| Formula | Symmetry | Theory | Remark | Result | experiment |
|---|---|---|---|---|---|
| MgO (magnesia) | - | revPBE+D3 | - | lattice constant a 4.197 Å | a = 4.211 Å (powder, 294 K, Debye-Scherrer X-ray diffraction) |
| half-Heusler TiNiSn | F-43m | HSEsol | - | computed band gap 0.62 eV | - |
| Cu12Sb4S13 | I-43m | r2SCAN+rVV10, corrected for spin-orbit coupling | - | formation energy -0.31 eV/atom | formation enthalpy -929 kJ/mol (at 298 K, by electromotive force measurements) |
| Ta (tantalum metal) | Im-3m | SCAN | - | bulk modulus 208 GPa | bulk modulus 200 GPa (300 K) |
| anti-La2O3-type Mg3Sb2 | - | B3LYP | - | volume 27.0 Å³/atom | volume 26.18 Å³/atom (diffraction) |
| B2 NiGa | Pm-3m | r2SCAN+D3 | - | lattice constant a 2.862 Å | a = 2.879 Å (β, CsCl type) |
| geikielite (magnesium metatitanate) | - | PBE0 | without LO-TO splitting | highest zone-center phonon 729 cm-1 | highest zone-centre phonon 714 cm⁻¹ (powder, 293 K, Raman spectroscopy) |
| orthorhombic YTiO3 | - | r2SCAN+D3 | - | formation energy -3.58 eV/atom | - |
| GaSb (gallium(III) antimonide) | - | vdW-DF2 | - | longitudinal speed of sound 3.62 km/s; transverse speed of sound 2.18 km/s; Debye temperature 222 K | longitudinal speed of sound 4.26 km/s (298 K), transverse speed of sound 2.52 km/s, Debye temperature 265 K |
| Bi3FeMo2O12 | C2/c | PBE0 | - | formation energy -1.65 eV/atom | - |
| BaSnS2 | P21/c | r2SCAN0 | - | formation energy -1.55 eV/atom | - |
| β-Bi2Mo2O9 | - | r²SCAN | - | cohesive energy 5.04 eV per atom | - |